DFT results

* InPS₄ (I-4, No. 82): DFT-HSE06 calculated least direct gap 3.61 eV, calculated band gap with spin-orbit coupling 3.50 eV [experiment: band gap 3.44 eV]
* BaTcO4Br (C2/m): DFT-HSE06 calculated least direct gap 2.25 eV, calculated band gap with spin-orbit coupling 2.08 eV
* ordered Rb₁.₅Na₀.₅CuP (Pm, No. 6): DFT-HSE06 calculated least direct gap 1.77 eV, calculated band gap with spin-orbit coupling 1.63 eV
* Fr2NbOF5 (I4mm): DFT-HSE06 calculated least direct gap 6.30 eV, calculated band gap with spin-orbit coupling 6.15 eV, calculated least direct gap with spin-orbit coupling 6.15 eV
* Ag2PtF6 (R-3): DFT-HSE06 calculated least direct gap 4.24 eV, calculated band gap with spin-orbit coupling 4.20 eV, calculated least direct gap with spin-orbit coupling 4.25 eV
* AgBr₆KMo (C2/c, No. 15): DFT-HSE06 calculated least direct gap 0.62 eV
* La3MnGaS7 (P63): DFT-HSE06 calculated least direct gap 3.14 eV
* CrO₆V₂ (Pc, No. 7): DFT-HSE06 calculated least direct gap 2.04 eV